DFT results

| Formula | Symmetry | System | Theory | Remark | Result | lab value |
|---|---|---|---|---|---|---|
| rock-salt ScN | Fm-3m | - | PBE | - | unit-cell edge length a 4.518 angstrom; ρ 4.246 g cm⁻³; average nearest-neighbor distance ⟨dNN⟩ 2.259 angstrom | a = 4.44 Å (diffraction), density = 4.2 g/cm³ |
| PtSTe | - | two-dimensional (2D) nanosheet | PBEsol | doubtful | unit-cell edge length a 3.627 angstrom; z_max − z_min of the atomic positions 2.929 angstrom | - |
| MnZnOTe | P3m1 | -1% biaxial strain in the (0001) plane | PBE | - | unit-cell edge length a 3.872 angstrom; c 6.300 angstrom; ρ 5.357 g cm⁻³; average nearest-neighbor distance ⟨dNN⟩ 2.188 angstrom; shortest Te nearest-neighbour distance 2.566 angstrom; longest center-to-vertex distance in the Te coordination polyhedron 2.802 angstrom | - |
| Cd3Se2Te2Zn | Cmm2 | biaxially strained by +0.5% in the (010) plane | PBE | - | unit-cell edge length a 8.930 angstrom; unit-cell parameter b 8.907 angstrom; c 6.316 angstrom; ρ 5.393 g cm⁻³; average nearest-neighbor distance ⟨dNN⟩ 2.642 angstrom; shortest Se nearest-neighbour distance 2.539 angstrom | - |
| Hg4SSeTe2 | Pm | at p = 1.5 GPa | PBE | - | unit-cell edge length a 6.301 angstrom; unit-cell parameter b 4.471 angstrom; c 8.963 angstrom; ρ 7.686 g cm⁻³; average nearest-neighbor distance ⟨dNN⟩ 2.668 angstrom; average of the 4 shortest interatomic distances from the Hg site 2.743 angstrom | - |
| Br3NY2 | Ibam | at p = 3 GPa | r2SCAN | - | unit-cell edge length a 6.861 angstrom; unit-cell parameter b 13.21 angstrom; c 6.154 angstrom; ρ 5.140 g cm⁻³; average nearest-neighbor distance ⟨dNN⟩ 2.559 angstrom; shortest Y nearest-neighbour distance 2.237 angstrom | - |
| SnSiO4 | P21/c | +1% uniaxial strain along [100] | PBEsol | - | unit-cell edge length a 5.330 angstrom; unit-cell parameter b 4.530 angstrom; c 5.299 angstrom; ρ 5.897 g cm⁻³; average nearest-neighbor distance ⟨dNN⟩ 1.824 angstrom; shortest Si nearest-neighbour distance 1.748 angstrom | - |
| GeO8Si3 | P-4m2 | at p = 6 GPa | PBE | - | unit-cell edge length a 5.285 angstrom; c 7.519 angstrom; ρ 2.253 g cm⁻³; average nearest-neighbor distance ⟨dNN⟩ 1.603 angstrom; shortest Ge nearest-neighbour distance 1.698 angstrom; longest center-to-vertex distance in the Ge coordination polyhedron 1.698 angstrom | - |